First-principles data

[DFT (r2SCAN)] Co5CuAl6(010) surface (Cmmm), 12.1 Å thick film (remark: doubtful: the run may have ended in a false, metastable or unconverged electronic or spin state): DOS near EF (about ±0.2 eV) = 0.436 states/eV per atom, spin polarization near the Fermi level = 7.52 %, largest atomic spin magnetic moment = 1.042 μ_B
[DFT-PBEsol] V5Mo7(100) surface (C2/m), 6.5 Å thick film: DOS near EF (about ±0.2 eV) = 1.146 states/eV per atom
[rev-vdW-DF2] Cs3K2AuAs2, film, in (11-20) orientation,, ≈9-Å-thick layer with the outermost Au substituted by Ag, indices in the ordered crystal's lattice basis: EA = 2.60 eV
[mBEEF] Pd3Ni7 (P-6m2), Fe_Ni center (site 2 of 4), Fe doping level: 4.76%: DOS near EF (about ±0.4 eV) = 0.947 states/eV per atom, spin polarization near the Fermi level = -55.00 %, net μ_spin per cell = 21.88 μ_B, largest atomic spin magnetic moment = 3.188 μ_B
[r2SCAN+SOC] Y6ZnTe3S2 (C2/m), Se_S center, 1 out of 6 (remark: doubtful: it includes the strain energy of another functional's geometry): substitutional energy = 0.41 eV
[N12] NbMo2Se4Te2, W substituting for Mo (next to 6 Se) in a sheet, 1 in 6 (remark: doubtful: the cells may differ in a second way, such as a distortion that only some of them made, so their differences needn't come from the stated change): workfunction = 4.91 eV
[DFT-PBEsol] VCr2 (Cmcm), (010) surface, 6.1 Å film: DOS near EF (about ±0.2 eV) = 1.090 states/eV per atom
[DFT (r2SCAN)] Al2PSb (I-42d), Sn_Sb center, 1 out of 16: net μ_spin per cell = 1 μ_B, largest atomic spin magnetic moment = 0.164 μ_B
[DFT (r2SCAN)] IrGe4 (P3121), Bi substituting for Ir, 1 in 6: substitutional energy = 4.08 eV
[TM] CaAuAl2 (Cmcm), (001) surface, 3.5 Å film (remark: doubtful: it includes the strain energy of another functional's geometry): γ_surf = 1.46 J/m²
[DFT (r2SCAN)] Cs2RhF4Cl2 (I4/mmm), neutral Cl vacancy, 36-atom cell: average outward movement of the atoms coordinating the defect site = 0.003 angstrom, maximum displacement of a host atom from its unrelaxed position = 0.117 angstrom
[hybrid DFT (HSE06)] CuCoTiSe4 (Imma): mean atomic volume = 19.5 Å³ per atom
[DFT-PBEsol] BiAlO3(001) surface (Pcca), 19.6 Å thick film: valence band maximum below the vacuum level = 5.89 eV
[DFT-PBEsol] WTa5Nb (Cm): DOS near EF (about ±0.4 eV) = 1.155 states/eV per atom, formation energy referenced to the C2/m phases of WNb6 and WTa6 = -2.896 meV/atom
[r2SCAN+D3(BJ)] HfZrI3BrCl2 (P1) (remark: doubtful: the cells may differ in a second way, such as a distortion that only some of them made, so their differences needn't come from the stated change): calculated E_gap = 0.17 eV
[r2SCAN+SOC] Ba3Zn4Ge2 (C2/m), Vac_Ba× center (site 2 of 2), 27-atom host supercell, chemical potentials taken from the elemental phases (remark: doubtful: it includes the strain energy of another functional's geometry): formation energy E_f = 2.83 eV
[hybrid DFT (HSE06)] Al5S8 (F-43m), C_S center (3-fold site), 1 out of 32: substitutional energy = -0.79 eV
[WC] Nb6WRh (Pm-3): DOS near EF (about ±0.4 eV) = 1.032 states/eV per atom
[DFT (r2SCAN)] YNi2Sb2 (P4/nmm): DOS near EF (about ±0.2 eV) = 0.398 states/eV per atom
[PET-OMat-S (machine-learned potential)] TaWCo3 (Cc): incompressibility = 241 GPa
[DFT (r2SCAN)] Ag2Te3Mo3O16 (C2): calculated max. energy gap near EF = 2.181 eV, calculated energy separation between the highest filled and lowest empty states = 2.181 eV [experiment: band gap 2.85 eV]
[DFT (LDA)] fluorite-type PtSn2 (Fm-3m) (remark: doubtful): DOS near EF (about ±0.4 eV) = 0.421 states/eV per atom
[rVV10] Zr2PtS6 (P-3m1), neutral Pt-on-Zr antisite, 36-atom cell, from the pure elements: formation energy E_f = 4.66 eV
[r2SCAN+rVV10] copper aluminum diselenide(11-20) surface (R3m), 9.9 Å thick film: EA = 4.44 eV